Computed values

Zn2SSe (P3m1) ((0001) biaxial strain, ε = -0.8%) was studied in DFT-r2SCAN, where its m_h* (harmonic average over directions) equals 0.399 mₑ, its energy difference ΔE with respect to the unstrained lattice equals 1.424 meV/atom and its direction-averaged in-plane stress σ_ip (positive for tension) equals -1.232 GPa.

AlBP2 (C2/m) (+2% uniaxial strain along [010], other dimensions held) was studied in rev-vdW-DF2, where its mean nearest-neighbour (NN) spacing equals 2.047 Å, its smallest first-neighbour distance of boron equals 1.769 Å and its longest B–X distance (X = first-shell neighbor) equals 2.135 Å.

Within AM05, Mg2SrN2 (P4mm) is found to have a wavenumber of the lowest-lying optical phonon at the Brillouin zone centre (negative if imaginary) of 66.87 cm⁻¹.

CrO3 (Ama2) was studied in DFT-HSE06, where its calculated energy band gap equals 3.36 eV. Experimentally, it has an optical gap of 2.0 eV (crystalline).

Al2CO (P-6m2) (at 6 GPa) was studied in DFT-r2SCAN, where its volume equals 10.1 Å³/atom.

Within DFT-HSE06, an atomically thin sheet of Sb2Te3 is found to have a calculated energy band gap of 1.11 eV.

La2Mg17 (P6_3/mmc) ((11-20) biaxial strain, ε = -3%) was studied in DFT-PBE, where its density of states N(E) averaged over approximately E_F ± 0.4 eV equals 0.452 states/eV per atom, its energy difference ΔE with respect to the unstrained lattice equals 12.64 meV/atom and its direction-averaged in-plane stress σ_ip (positive for tension) equals -2.861 GPa.

Within DFT-PBE, Ti2CoSi (F-43m) is found to have a cell length a of 6.021 Å, a density ρ of 5.561 g/cm3, a mean nearest-neighbour (NN) spacing of 2.607 Å, a smallest first-neighbour distance of cobalt of 2.607 Å and a longest Co–X distance (X = first-shell neighbor) of 2.607 Å.

Sn2CSi5 (Cmm2) (-3% strain along [100], no Poisson relaxation) was studied in WC (remark: doubtful), where its energy difference ΔE with respect to the unstrained lattice equals 8.318 meV/atom.

Within PBEsol+D3(BJ), Ga3Li (Pm-3m) (remark: doubtful) is found to have a mean carrier speed at the Fermi energy of 13.23 10⁵ m/s.

Within SCAN, InAlO3 (R32) (remark: doubtful: it includes the strain energy of another functional's geometry) is found to have a formation enthalpy of -2.53 eV/atom.

TiWO4 (Imm2) was studied in DFT-PBE (remark: doubtful: it includes the strain energy of another functional's geometry), where its formation enthalpy equals -2.31 eV/atom.

Within PET-MAD-S 1.6 (machine-learned potential), NiPdAs (P-62m) (uniaxial strain ε = +3.6% along [11-20]) is found to have a volume of 13.9 Å³/atom.

Within rev-vdW-DF2, moncheite (PtTe2) is found to have a volume of 25.1 Å³/atom. In experiments on it, the volume is 24.43 Å³/atom (diffraction).

Within rSCAN, Pb2FeTaO6 (Pmm2) (+2% biaxial strain in the (010) plane, other dimensions held) (remark: not the ground state) is found to have a maximum spin magnetic moment on a single atom of 4.111 μB. Experimentally, unstrained Pb2FeTaO6 (alloy, R3m) has an ordered moment of 3.08 μB (for Fe, 10 K, neutron powder diffraction).

Within DFT-PBEsol, NiPdSi2 (Pmc2_1) ((100) biaxial strain, ε = +2%) is found to have a longest Ni–X distance (X = first-shell neighbor) of 2.424 Å and a strain component in the direction normal to (100) of -3.481 %.